Simulation summary

Crystal & Space group & System & lab value & Theory & Result \\
\hline
rhombohedral Ir$_{2}$Cu$_{2}$Ni & R$\bar{3}$m & on the lattice of Ir2Cu2Pd & - & HSE03 & theoretical band gap 0.00 eV \\
hexagonal BaZnGe & P6$_{3}$/mmc & - & volume 27.68 Å³/atom (diffraction) & MACE-MPA-0 (machine-learned potential) & volume 28.5 Å³ per atom \\
orthorhombic CsO & Cmce & +0.75% uniaxial strain along [010] & unstrained CsO (Immm): volume 26.11 Å³/atom (diffraction) & GAM & volume 28.4 Å³ per atom \\
orthorhombic DySBr & Pmmn & - & - & r2SCAN+D3(BJ) & volume 28.9 Å³ per atom \\